[r2SCAN] Ir3Ge4 [R-3m, no. 166]: volume per atom = 16.7 Å^3/atom
[PBEsol] Mo3GeSi5 [I4mm, no. 107], +2% biaxial strain in the (110) plane: volume per atom = 14.0 Å^3/atom
[PBEsol] NbTiMoCo [P4mm, no. 99]: volume per atom = 14.6 Å^3/atom
[HSE06] chalcopyrite CuGaSe2, -0.8% biaxial strain in the (110) plane: volume per atom = 21.9 Å^3/atom [measured: unstrained CuGaSe2 (I-42d): volume = 21.76 Å³/atom (293 K, diffraction)]